DFT results

WCu intermetallic in Cmmm, using the WAg cell parameters by PBEsol → electronic DOS in a window of about ±0.2 eV centered on the Fermi energy 0.719 states/eV per atom, mean magnitude of the group velocity on the Fermi surface 5.306 10⁵ m/s
tungsten rhenium sulfide (WReS<sub>4</sub>) in P-6m2 by LDA → electronic DOS in a window of about ±0.2 eV centered on the Fermi energy 0.583 states/eV per atom
yttrium titanium oxide (YTiO<sub>3</sub>) in Pm-3m, using the YAlO<sub>3</sub> cell parameters by r2SCAN → electronic DOS in a window of about ±0.2 eV centered on the Fermi energy 0.308 states/eV per atom, maximum spin magnetic moment on a single atom 0.000 μB [expt.: YTiO3 (Pnma): ordered moment = 0.753 μB (for Ti, the component along the 7.6 Å axis, at 2 K, by neutron diffraction, on a powder)]
ZrTi<sub>3</sub>Si<sub>2</sub>Ge<sub>2</sub> in Pmm2, at p = 4 GPa by r2SCAN → electronic DOS in a window of about ±0.2 eV centered on the Fermi energy 0.455 states/eV per atom
rubidium cadmium arsenide (RbCd<sub>4</sub>As<sub>3</sub>) in R-3m, biaxially strained by -1% in the (0001) plane by PBE (remark: doubtful) → electronic DOS in a window of about ±0.2 eV centered on the Fermi energy 0.032 states/eV per atom
NbW<sub>2</sub>Mo intermetallic in Imm2 by r2SCAN → electronic DOS in a window of about ±0.2 eV centered on the Fermi energy 0.403 states/eV per atom
IrCo<sub>3</sub> intermetallic in Pm-3m, using the TiCo<sub>3</sub> cell parameters by PW91 → electronic DOS in a window of about ±0.2 eV centered on the Fermi energy 1.507 states/eV per atom, mean magnitude of the group velocity on the Fermi surface 2.985 10⁵ m/s, degree of spin polarisation around E<sub>F</sub> -6.59 %, maximum spin magnetic moment on a single atom 1.184 μB
MoWP2I2 in P-6m2, at 4 gigapascals by PBE+D3(BJ) → electronic DOS in a window of about ±0.2 eV centered on the Fermi energy 0.584 states/eV per atom
silver selenide (Ag<sub>3</sub>Se<sub>2</sub>) in P-42<sub>1</sub>m by r2SCAN → electronic DOS in a window of about ±0.2 eV centered on the Fermi energy 0.874 states/eV per atom
TaNbCN in P3m1, at 7.5 GPa by PBEsol → electronic DOS in a window of about ±0.2 eV centered on the Fermi energy 0.386 states/eV per atom, mean magnitude of the group velocity on the Fermi surface 4.729 10⁵ m/s
zinc gold antimonide (ZnAu<sub>2</sub>Sb<sub>2</sub>) in I4/mmm by PBEsol → electronic DOS in a window of about ±0.2 eV centered on the Fermi energy 0.513 states/eV per atom
silicon carbide (SiC) in P6<sub>3</sub>/mmc by rev-vdW-DF2 → electronic DOS in a window of about ±0.2 eV centered on the Fermi energy 0.121 states/eV per atom, energy per atom referenced to the R-3m structure 153.4 meV atom⁻¹
cobalt nickel silicide (CoNiSi<sub>4</sub>) in R-3m, biaxially strained by -0.5% in the (10-10) plane by revPBE → electronic DOS in a window of about ±0.2 eV centered on the Fermi energy 0.178 states/eV per atom
hafnium tungsten carbide (HfW<sub>4</sub>C<sub>5</sub>) in P-6m2 by r2SCAN → electronic DOS in a window of about ±0.2 eV centered on the Fermi energy 0.331 states/eV per atom
rock-salt palladium hydride, biaxially strained by +0.8% in the (001) plane by PBEsol → electronic DOS in a window of about ±0.2 eV centered on the Fermi energy 0.235 states/eV per atom, mean magnitude of the group velocity on the Fermi surface 7.709 10⁵ m/s, strain energy 0.415 meV atom⁻¹, average in-plane stress (tensile positive) 1.065 GPa
magnesium mercury zinc oxide (MgHg<sub>2</sub>ZnO<sub>4</sub>) in Pmmm by PBE → electronic DOS in a window of about ±0.2 eV centered on the Fermi energy 0.153 states/eV per atom